Simulation summary

Compound & Symmetry & Case & measured & Functional & Remark & Result \\
\hline
SnSiO4 & P21 & - & - & DFT (PBE) & doubtful & hole conductivity effective mass (directional harmonic mean) 5.896 mₑ \\
Al4CuAu & I422, #97 & +2% uniaxial strain parallel to [001] & - & EAM (force field) & - & atomic volume 17 Å³ per atom \\
Mg3ZnS4 & P4/mmm & - & - & MACE-MPA-0 (machine-learned potential) & - & atomic volume 17 Å³ per atom \\
rock-salt CsCl & Fm-3m & -1% biaxial strain in the (001) plane & - & PBEsol+SOC & - & energy relative to the unstrained structure 1.283 meV per atom; avg. in-plane stress (+ = tension) -0.416 GPa \\
Al2AsBi & P3m1 & - & - & r2SCAN meta-GGA & - & calculated electronic band gap 0.0 eV \\
CdSe & P63/mmc & - & - & LDA (VWN) & doubtful: it includes the strain energy of another functional's geometry & energy difference ΔE vs. the rock salt (B1) structure 34.02 meV per atom \\
Hf4Si3Ge & P2/m, #10 & - & - & DFT (PBEsol) & - & E_f -0.5 eV atom⁻¹ \\
half-Heusler lithium zinc arsenide & - & - & density = 4.58 g/cm³ (zincblende), a = 5.939 Å (powder, X-ray diffraction) & DFT (PBE) & - & ρ_calc 4.591 g/cc; ⟨d_NN⟩ 2.586 Å; unit-cell parameter a 5.972 Å; ⟨d_NN⟩ (As site, 8-fold coordination) 2.586 Å \\